First-principles data

r²SCAN predicts that BeZn3Te4 in R3m, no. 160 has a lowest Γ-point phonon frequency excluding acoustic modes (imaginary reported as negative) of 37.52 cm⁻¹.

rVV10 gives CuAu3F8 in C2/m, no. 12 a V/N of 15 Å3/atom.

BEEF-vdW gives TaHfMo2P4 in Amm2 (on the lattice of TaNbMo2P4) a calculated band gap Eg of 0.0 eV.

DD-PBE0 predicts that ferroelectric LiTaO3 in R3c (+3% uniaxial strain along [0001]) has a calculated min. direct gap of 5.759 eV. In the lab, unstrained LiTaO3 (R3c) shows a smallest direct gap of 4.9 eV (298 K).

MS-B86bl gives ZrW2O8 in P-3m1 a conduction-band effective mass of 0.80 m0.

r2SCAN+D3(BJ)-ATM gives Cd2Zn3S3Se2 in Imm2, no. 44 (remark: without LO-TO splitting) a top zone-centre optical mode of 313 cm⁻¹.

r2SCAN+D3(BJ)+SOC predicts that orthorhombic ruthenium diboride has a DOS within ~0.2 eV of EF of 0.192 states/eV per atom.

GGA-PBEsol gives CdHg2ZnTe2S2 in Amm2, no. 38 a bulk modulus B of 51 GPa.

rVV10 predicts that GaSBr in C2/m, no. 12 (lattice parameters set to AlSBr values) has a calculated band gap Eg of 2.0 eV.

MACE-MPA-0 (machine-learned potential) gives Pb2Sn2S3Se in R-3m, no. 166 (-1.5% uniaxial deformation along [0001]) a V/N of 27 Å3/atom.

HSE gives PtSi2 in Cmce, no. 64 an E_f of -0.4 eV atom⁻¹.

GGA-PBEsol gives VMoSi2 in Pmm2 (on the lattice of TiMoSi2) a calculated band gap Eg of 0.0 eV.

GGA-PBEsol predicts that SnBeSeTe in P63mc has a calculated band gap Eg of 0.3 eV.

r²SCAN gives Li2SiSSe2 in Cmc2_1, no. 36 (remark: without LO-TO splitting) a top zone-centre optical mode of 480 cm⁻¹.

HSE predicts that ScCo2Sn in Fm-3m, no. 225 (5 GPa) (remark: doubtful) has a V/N of 16 Å3/atom. Experimentally, ScCo2Sn (Fm-3m) at ambient pressure has a volume of 14.81 Å³/atom (diffraction).

GGA-PBEsol gives In3PAs2 in Pmm2, no. 25 a bulk modulus B of 59 GPa.